First-principles data

[DFT-PBE] orthorhombic SrErMn10 (#47): cell length a = 3.883 Å, b-axis lattice constant = 5.199 Å, lattice constant c = 9.269 Å
[RPBE] cubic Na2O (#224): atomic volume = 22.5 Å³ per atom [measured: Na2O (Fm-3m): volume 14.25 Å³/atom (diffraction)]
[DFT-r2SCAN] antiperovskite Co4N, +2.4% uniaxial strain along [111]: magnetic moment = 1.33 μB per atom
[MACE-MPA-0 (machine-learned potential)] CdI2-type PdTe2: atomic volume = 25.4 Å³ per atom [measured: volume 23.90 Å³/atom (113 K, diffraction)]
[DFT (LDA)] monoclinic CdScS2Cl (#10) (remark: doubtful): average high-frequency dielectric constant = 8.734, direction-averaged n(0) = 2.955
[DFT-PBE] orthorhombic Si2GeO6 (#21), at 5 GPa: CBM effective mass = 0.55 m₀
[DFT (LDA)] trigonal Ba3MgNb2O9 (#164), -2.4% uniaxial strain along [0001]: hole eff. mass (directional harmonic avg.) = 1.277 m₀
[DFT-PBEsol] ZrSi3O8 (P-4m2): hole eff. mass (directional harmonic avg.) = 1.786 m₀
[PBE+D3(BJ)] orthorhombic In2Ga2PBi3 (#25) (remark: doubtful: it includes the strain energy of another functional's geometry): E_f = 0.02 eV atom⁻¹
[HSE06@PBE] PbSe, 2D sheet, +1.2% biaxial strain in its plane: computed band gap = 1.67 eV
[LAK] rhombohedral HfTiNO (#160): near-Fermi-level density of states (DOS, window half-width ≈ 0.2 eV) = 0.407 states/eV per atom, mean carrier speed at the Fermi energy = 5.559 10⁵ m/s
[DFT-PBEsol] V2AlC MAX phase, +2.4% uniaxial strain along [11-20]: near-Fermi-level density of states (DOS, window half-width ≈ 0.2 eV) = 0.567 states/eV per atom, strain energy Es = 6.181 meV/atom, uniaxial stress (+ tensile, − compressive) = 7.201 GPa